DFT results

At the r²SCAN+D3(BJ) level, $\mathrm{Ir_{Mo}}$ in 2H-molybdenum diselenide (No. 194) (1 of 8 replaced) shows a lattice constant a of 3.311 Å, a lattice constant c of 12.94 Å, a mean distance from the doped site to its 6 nearest neighbours of 2.532 Å and a change in volume per atom of 0.384 %.
According to r2SCAN meta-GGA, $\mathrm{Zr_{Mg}}$ in AlB2-type magnesium diboride (No. 191) (x_Zr = 12.5%) has a lattice constant a of 3.082 Å, a lattice constant c of 3.524 Å, a mean distance from the doped site to its 12 nearest neighbours of 2.516 Å and a change in volume per atom of 1.253 %.
According to r2SCAN meta-GGA, $\mathrm{Ta_{Nb}}$ in C14 Laves phase NbCo$_2$ (1 of 12 replaced) has a lattice constant a of 4.791 Å, a lattice constant c of 7.892 Å, a mean distance from the doped site to its 16 nearest neighbours of 2.843 Å and a change in volume per atom of -0.155 %.
According to HSE06 hybrid DFT, triclinic MgMn$_2$P$_2$O$_8$F$_2$ (No. 1) has a lattice constant a of 5.119 Å, a lattice constant b of 5.391 Å and a lattice constant c of 7.424 Å.
At the r2SCAN meta-GGA level, paramelaconite (Cu$_4$O$_3$) shows a lattice constant a of 5.803 Å and a lattice constant c of 9.845 Å. In the lab, it shows a = 5.837, c = 9.932 Å.
According to r2SCAN meta-GGA, tetragonal Ti-Mn-Cu compound Ti$_4$MnCu (No. 123) has a lattice constant a of 2.971 Å and a lattice constant c of 10.06 Å.
According to DFT (PBEsol), a (010) film of Y2NiGe (about 8 Å thick (on the ordered crystal's own axes)) has a lattice constant a of 5.734 Å, a lattice constant b of 7.656 Å, a mean distance to the nearest neighbour of 2.600 Å and a height between the outermost atoms of 6.184 Å.
According to r2SCAN meta-GGA, Au substituting for Al in AlB2 (P6/mmm) (6.25% Au) has a lattice constant a of 3.007 Å, a lattice constant c of 3.298 Å, a mean distance from the doped site to its 12 nearest neighbours of 2.471 Å and a change in volume per atom of 1.930 %.
According to r²SCAN+D3(BJ), $\mathrm{Sb_{S}}$ in 1T-titanium(IV) sulfide (1 of 18 replaced) has a lattice constant a of 3.407 Å, a lattice constant c of 5.700 Å, a mean distance from the doped site to its 3 nearest neighbours of 2.839 Å and a change in volume per atom of 0.298 %.
At the r2SCAN meta-GGA level, $\mathrm{Ag_{Mg}}$ in tetragonal Mg$_2$CuAlSe$_4$ (magnesium copper aluminum selenide) (No. 121) (1 of 8 replaced) shows a lattice constant a of 5.731 Å, a lattice constant c of 11.63 Å, a mean distance from the doped site to its 4 nearest neighbours of 2.617 Å and a change in volume per atom of 0.140 %.
At the r2SCAN meta-GGA level, $\mathrm{Ga_{Pt}}$ in tetragonal Cr-Pt-Pd compound CrPtPd$_6$ (No. 123) (1 of 4 replaced) shows a lattice constant a of 5.497 Å, a lattice constant c of 3.927 Å, a mean distance from the doped site to its 12 nearest neighbours of 2.740 Å and a change in volume per atom of -0.295 %.
According to r2SCAN meta-GGA, trigonal SrIr$_2$O$_6$ (strontium iridium oxide) (No. 162) has a lattice constant a of 5.305 Å and a lattice constant c of 5.200 Å.
At the r2SCAN meta-GGA level, P substituting for In in hexagonal InGaO3 (P63/mmc) (1 in 8) shows a lattice constant a of 3.325 Å, a lattice constant c of 12.12 Å, a mean distance from the doped site to its 6 nearest neighbours of 2.242 Å and a change in volume per atom of 0.578 %.
At the r²SCAN+D3(BJ) level, vanadium substituting for tantalum in monoclinic TaSnS$_4$ (tantalum tin sulfide) (No. 11) (1 of 4 replaced) shows a lattice constant a of 5.858 Å, a lattice constant b of 3.528 Å, a lattice constant c of 12.42 Å, a mean distance from the doped site to its 6 nearest neighbours of 2.470 Å and a change in volume per atom of 0.259 %.
At the r²SCAN+D3(BJ) level, $\mathrm{Sb_{Sn}}$ (site 1 of 2) in trigonal ZrSnS$_3$Se (No. 156) (1 of 6 replaced) shows a lattice constant a of 3.699 Å, a lattice constant c of 24.03 Å, a mean distance from the doped site to its 6 nearest neighbours of 2.633 Å and a change in volume per atom of 0.236 %.
According to r2SCAN meta-GGA, tetragonal Sc-Hf-Rh compound ScHf$_4$Rh$_5$ (No. 123) has a lattice constant a of 3.264 Å, a lattice constant c of 16.10 Å, a density of 12.33 g/cm³, a mean distance to the nearest neighbour of 2.803 Å and a shortest distance between two atoms of 2.780 Å.